Task: estimate the HSE06@PBE result for a 2D slab of ordered MoS0.5Se1.5.
Answer: computed band gap 2.10 eV

Task: estimate the GGA-PBE result for Rb2GeS3 (C2/m) ((100) biaxial strain, ε = +0.5%).
Answer: computed smallest direct gap 2.281 eV

Task: estimate the PET-OMAD-S (machine-learned potential) result for ordered Rb0.5K0.5Cl (P4/mmm) (uniaxially strained by -1.6% along [001]).
Answer: volume 27.4 Å³/atom

Q: What does MACE-MPA-0 (machine-learned potential) give for GaIn2Li4As (R-3m)?
A: The shear modulus (Hill average) is 11.67 GPa, the Young's modulus (Hill average) is 31.73 GPa, the elastic constant C11 is 65.35 GPa, the elastic constant C12 is 30.71 GPa, the elastic constant C13 is 19.66 GPa and the elastic constant C33 is 68.49 GPa.

Q: What does DFT-LDA give for VYSe4 (P-6m2) (remark: doubtful)?
A: The density of states at the Fermi level is 0.906 states/eV per atom.

Q: What does DFT-LDA give for orthorhombic perovskite TiBaO3?
A: The computed smallest direct gap is 2.204 eV.
Experiment gives TiBaO3 (tetragonal, P4mm) a smallest direct gap of 3.05 eV (single crystal, 298 K, from k^2 extrapolation, optical absorption edge).

Q: What does r2SCAN meta-GGA give for CsSbP2O8 (P-3) (uniaxially strained by +1.6% along [0001])?
A: The electron effective mass is 1.05 m_e.

Task: estimate the HSEsol result for ZrBaO3 (P63/mmc).
Answer: computed smallest direct gap 4.616 eV
When ZrBaO3 (cubic perovskite, Pm-3m) is measured, the smallest direct gap is 4.89 eV (UV-visible transmittance).

Q: What does PBE+D3(BJ) give for ordered Mo0.5W0.5PI (P-6m2) (at a pressure of 2 GPa)?
A: The computed band gap is 0.00 eV.

Q: What does GGA-PBE give for ordered Hf0.5Zr0.5C (P4/mmm) (uniaxially strained by +1% along [001])?
A: The volume is 12.9 Å³/atom.

Task: estimate the GGA-PBE result for ordered CuSn0.5Ge0.5O3 (R3) (remark: doubtful: the result may have an error that comes from the set-up or the analysis).
Answer: mean distance from the Cu site to its first shell of neighbours 2.091 Å

Task: estimate the MACE-MPA-0 (machine-learned potential) result for Ti2GeO (Cmmm) (remark: doubtful: it relaxed to a cell whose proportions differ from the given one's by over 8%).
Answer: volume 15.2 Å³/atom